DFT results

HISS predicts that Re substituting for W (site 5 of 5) in W5MoIr5Cu in Pm (1 in 10) has a density of states within about 0.4 eV of the Fermi level of 0.401 states/eV per atom. r2SCAN+rVV10 predicts that a two-dimensional structure of ordered W₀.₅Mo₀.₅O₃ in Pm, No. 6 (2 layers) has a mean distance to the nearest neighbour of 1.776 Å, a height between the outermost atoms of 13.28 Å and a mean spacing of the layers of 6.971 Å. r²SCAN gives Si substituting for O (site 6 of 8) in BiNbO4 in P-1 (1 in 16) a substitution energy of 7.03 eV. vdW-DF-C09 predicts that the (100) face of Cu₂FePt in I4̄m2, No. 119 (7.4 Å film) has a net moment of 0.84 μB per atom. r²SCAN predicts that BaCoO₂ in P3₁21, No. 152 has a lattice constant a of 5.854 Å and a lattice constant c of 6.748 Å. As measured, it has a = 5.85, c = 6.73 Å (diffraction). r2SCAN+D3(BJ)-ATM predicts that a Se dopant on a Br site (next to 2 Ca) in Br₄CaRb₂ in C2/m, No. 12 (1 in 20) has a net spin moment of the cell of 1 μB and a largest spin moment on one atom of 0.711 μB. HSE gives the (010) face of Ag₂S₄SnTi in Pmn2₁, No. 31 (13.1 Å film) a mean distance to the nearest neighbour of 2.373 Å, a distance between the film's outermost nuclei of 11.10 Å and a shortest distance between two atoms of 2.220 Å. r²SCAN predicts that the (100) surface of CoPt3 in I4/mmm (7.6 Å film) has a surface energy of 2.04 J/m². r2SCAN+D3(BJ)+SOC gives Sc substituting for Ba in Ba2MgTeO6 in Fm-3m (1 in 8) a substitution energy of 2.29 eV. mBEEF predicts that AuBa₂NRh in P4/mmm, No. 123 has a volume of 25.2 Å³ per atom. HSE predicts that Sc2IrCrO8 in Cmmm has a largest spin moment on one atom of 1.203 μB. r²SCAN predicts that the (010) face of AlAu₆Y in C2/m, No. 12 (6.5 Å film) has a density of states within about 0.2 eV of the Fermi level of 0.323 states/eV per atom.